First-principles data

## ZrHfS3Te in P3m1
HSE results
remark: doubtful: it includes the strain energy of another functional's geometry
ΔEf: -1.56 eV atom⁻¹

## Cu2CdSnSe3Te in Cm, under biaxial strain of -1.5% in the (010) plane
r²SCAN results
largest Sn–ligand distance in the first coordination shell: 2.748 Å
lattice strain perpendicular to the (010) planes: 1.362 %

## Hf2WSe2Te4 in P3m1
rVV10 results
K0: 34 GPa

## SbGa2B2P5 in R3m, at 1.5 GPa
optB88-vdW results
calculated band-gap energy: 0.00 eV

## Cd2HgSe3 in Cc
r²SCAN results
remark: without LO-TO splitting
highest optical phonon frequency at Γ: 187 1/cm

## CsRb2At3 in P-3m1, under biaxial strain of +0.5% in the (0001) plane
r²SCAN results
atomic volume: 57.4 Å3/atom

## AgAl3As2Te2 in P-4m2
PET-MAD-S 1.6 (machine-learned potential) results
VRH shear modulus G: 24.33 GPa
VRH-averaged elastic modulus E: 63.65 GPa
elastic stiffness constant C11: 97.14 GPa
elastic stiffness constant C12: 24.25 GPa
elastic stiffness constant C13: 43.06 GPa
elastic stiffness constant C33: 83.04 GPa

## Au2CdI4 in I-42m
HSE results
atomic volume: 38.1 Å3/atom

## CaScS2 in R-3m
LDA results
atomic volume: 18.7 Å3/atom

## ordered Sr0.5Ca0.5TiN2 in P4mm
r²SCAN results
harmonic average of the effective mass of holes over crystal directions: 0.446 m₀

## ordered Ge0.75Si0.25 in P3m1
GGA-PBEsol results
atomic volume: 22.0 Å3/atom

## RbBe3ZnPAs2 in Pmm2
r²SCAN results
mass per unit volume: 4.021 g/cc
average nearest-neighbor distance ⟨dNN⟩: 2.456 Å
a-axis lattice constant: 3.802 Å
lattice constant b: 3.869 Å
c lattice constant: 10.07 Å
average of the 4 shortest interatomic distances from the Be site: 2.337 Å

## YAgTe2 in P-421m
optB88-vdW results
ΔEf: -0.96 eV atom⁻¹

## Pb2Cd3STe4 in R3m
rev-vdW-DF2 results
ΔEf: -0.42 eV atom⁻¹

## Fe2CoGe in F-43m
r²SCAN results
a-axis lattice constant: 5.693 Å
mass per unit volume: 8.755 g/cc
average nearest-neighbor distance ⟨dNN⟩: 2.465 Å
measured: a = 5.78 Å (polycrystal, 295 K, X-ray diffraction)

## YSc2Al6 in P6/mmm
GGA-PBEsol results
density of states N(E) averaged over approximately EF ± 0.2 eV: 0.396 states/eV per atom
VRH shear modulus G: 67.88 GPa
VRH-averaged elastic modulus E: 160.5 GPa
elastic stiffness constant C11: 189.3 GPa
elastic stiffness constant C12: 50.11 GPa
elastic stiffness constant C13: 43.59 GPa

## WRu in Pm-3m, at the lattice parameters of TiRu
PBEsol+DMFT results
largest persistent d-electron local moment in the paramagnet: 0.331 Bohr magnetons
maximum short-time (τ = 0) d-shell moment: 1.548 Bohr magnetons
m*/m_band: 1.251

## Ga7NP6 in I-4m2
HSE results
a-axis lattice constant: 3.777 Å
c lattice constant: 37.05 Å
mass per unit volume: 4.323 g/cc
average nearest-neighbor distance ⟨dNN⟩: 2.293 Å

## α-GeTe, under biaxial strain of -1.6% in the (10-10) plane
r²SCAN results
c lattice constant: 10.84 Å
mass per unit volume: 6.094 g/cc
average nearest-neighbor distance ⟨dNN⟩: 2.796 Å
shortest Ge–neighbor distance in the first coordination shell: 2.796 Å
largest Ge–ligand distance in the first coordination shell: 3.256 Å
measured: unstrained GeTe (R3m): density = 6.2 g/cm³ (approximate); unstrained GeTe (rhombohedral, R3m): c = 10.67 Å (powder XRD refinement)

## shcherbinaite (V2O5)
r²SCAN results
lowest Γ-point phonon frequency excluding acoustic modes (imaginary reported as negative): 66.02 1/cm
mean electronic dielectric constant ε∞: 5.008
isotropically averaged refractive index n(λ → ∞): 2.238
measured: electronic permittivity = 4, refractive index = 2.42

## Sr2NF in R-3m
BLYP results
remark: doubtful
harmonic average of the effective mass of holes over crystal directions: 2.839 m₀

## Fr2K2OBr2 in I4/mmm
r2SCAN+D3(BJ)-ATM results
εs: 6.9

## Zr4O in Pm-3m
GGA-PBEsol results
density of states N(E) averaged over approximately EF ± 0.2 eV: 0.735 states/eV per atom

## CaIn2TiO6 in R3
MACE-MPA-0+D3(BJ) (machine-learned potential) results
ΔEf: -2.50 eV atom⁻¹